First-principles data

h-boron nitride, +0.75% biaxial strain parallel to (0001) by GW (G0W0 from PBE) => computed band gap 4.8 eV; vs experimental value: unstrained BN (hexagonal, P63/mmc): band gap = 6.4 eV (approximate)
2H-WSe2 (P63/mmc) by LDA (remark: without LO-TO splitting) => highest zone-center phonon frequency 306 cm-1; vs experimental value: highest zone-centre phonon = 310 cm⁻¹ (resonant Raman scattering)